Within GGA-PBEsol, a sheet of HgI2 is found to have an electron affinity (EA) of 4.20 eV.
Within DFT-LDA, Cl3CsPb [Pnma, #62] is found to have a calculated density of 4.908 g/cm3, an avg. NN distance rNN of 2.902 Å, an a of 8.938 Å, a unit cell dimension b of 4.341 Å, a lattice constant c of 15.57 Å and an average distance from the Cl site to the atoms in its nearest-neighbour shell of 2.870 Å. In the lab, it shows a density of 4.24 g/cm³ (orthorhombic, 298 K) and a = 7.9, b = 11.25, c = 7.9 Å (295 K, powder XRD, on the paper's own axes).
Within GGA-PBEsol, rock-salt SnS [Fm-3m] (+1% biaxial strain in the (001) plane) is found to have a calculated density of 5.225 g/cm3, an avg. NN distance rNN of 2.860 Å, a shortest bond length from S to its first coordination sphere of 2.860 Å, a largest S–ligand distance in the first coordination shell of 2.894 Å and a strain component in the direction normal to (001) of -0.184 %. As measured, unstrained SnS (orthorhombic, Pnma) has a density of 5.08 g/cm³.
CaCu5-type Co5La [P6/mmm, #191] (+0.5% uniaxial deformation along [1-100]) was studied in GGA-PBEsol, where its magnetic moment equals 1.14 μB per atom. In the lab, unstrained Co5La (CaCu5 type, P6/mmm) shows a saturation moment per atom of 1.18 μB.
Al4P3As [Cm] was studied in GFN1-xTB (tight binding), where its modulus of rigidity (Hill average) equals 35.85 GPa, its Young's modulus E in the Hill approximation equals 91.78 GPa, its νH equals 0.280, its Vickers hardness HV from an empirical formula equals 5.413 GPa, its longitudinal acoustic velocity (polycrystalline average) equals 6.629 km/s and its transverse sound velocity vt of the polycrystalline aggregate equals 3.663 km/s.
spinel MnO4Rh2 ([001], [110] shear strain component = +6.75%) was studied in GGA-PBE, where its E_strain equals 8.422 meV per atom and its tangential stress equals 3.478 GPa.
Within DFT-LDA, SSeW [R3m, #160] (pressure: 2 GPa) is found to have a mean atomic volume of 17.6 Å^3/atom.
Within GGA-PBE, Co4GaRe2Tl [R-3m, #166] (remark: not the ground state) is found to have a density of states N(E) averaged over approximately EF ± 0.2 eV of 0.964 states/eV per atom, a spin polarization ratio near the Fermi energy of 10.95 % and a largest atomic spin magnetic moment of 1.169 μ_B.